{"compound": "trirutile nickel tantalate", "system": "point defect Mn_Ta, 1-in-8 replacement", "method": "PBEsol", "remark": "doubtful", "net spin magnetic moment per cell [μ_B]": 10.01}
{"compound": "Au2CuIn2Sn", "space_group": "P-4m2", "system": "point defect Al_In (4-fold site), 1-in-8 replacement", "method": "HISS", "N(E) within ~0.4 eV of EF [states/eV per atom]": 0.297}
{"compound": "Sr2Ru3O8", "space_group": "C2/m", "method": "r2SCAN", "lattice parameter along the a axis [Å]": 11.68, "lattice parameter b [Å]": 6.353, "c-axis lattice parameter [Å]": 5.163, "mass density [g/cc]": 5.600, "mean NN distance [Å]": 2.056, "cell angle beta (conventional cell) [degrees]": 110.1}
{"compound": "Hg2Zn3Se5", "space_group": "Cm", "system": "point defect Zn_Hg[0] (site 2 of 2), cell size N_atoms = 30", "method": "r2SCAN+rVV10", "calculated largest gap near EF [eV]": 0.404, "calculated E_LUMO − E_HOMO [eV]": 0.404}
{"compound": "B4P3N", "space_group": "Imm2", "method": "r2SCAN+rVV10", "hole conductivity effective mass (directional harmonic mean) [mₑ]": 0.340}
{"compound": "CuHg2AlSe4", "space_group": "I-4", "method": "SCAN", "formation energy [eV/atom]": -0.47}
{"compound": "HfNbMn2", "space_group": "Fm-3m", "system": "point defect V_Hf[0], cell size N_atoms = 32", "method": "PBEsol", "mean radial displacement of the defect's first coordination shell (positive outward) [Å]": -0.037, "largest atomic shift in the host crystal [Å]": 0.078}
{"compound": "Fe2NiGa", "space_group": "I4/mmm", "experiment": "Fe2NiGa (inverse Heusler, Hg2CuTi type, F-43m): saturation moment per atom = 1.222 μB (SQUID magnetometry)", "method": "r2SCAN", "magnetic moment [Bohr magnetons per atom]": 1.33}
{"compound": "calcium metaniobate (CaNb2O6)", "space_group": "P-31m", "experiment": "CaNb2O6 (Pbcn): volume = 12.41 Å³/atom (diffraction)", "method": "r2SCAN", "V/N [Å^3/atom]": 13.3}
{"compound": "yttrium orthovanadate (YVO4)", "space_group": "I4_1/amd", "system": "point defect Ta_V, dopant: Ta, 16.7%", "experiment": "undoped YVO4 (I41/amd): band gap = 3.8 eV", "method": "HSE12s", "calculated largest gap near EF [eV]": 4.956, "calculated E_LUMO − E_HOMO [eV]": 4.956}
{"compound": "Mo3PtSe3STe4", "space_group": "Cm", "method": "r2SCAN", "mass density [g/cc]": 7.401, "mean NN distance [Å]": 2.533, "lattice parameter along the a axis [Å]": 12.58, "lattice parameter b [Å]": 7.261, "c-axis lattice parameter [Å]": 7.496, "cell angle beta (conventional cell) [degrees]": 124.2}
{"compound": "(1 1 0)-oriented Zr3CAs surface", "space_group": "Cmcm", "system": "thickness t = 13.3 Å", "method": "r2SCAN+rVV10", "E_surf [J m⁻²]": 2.54}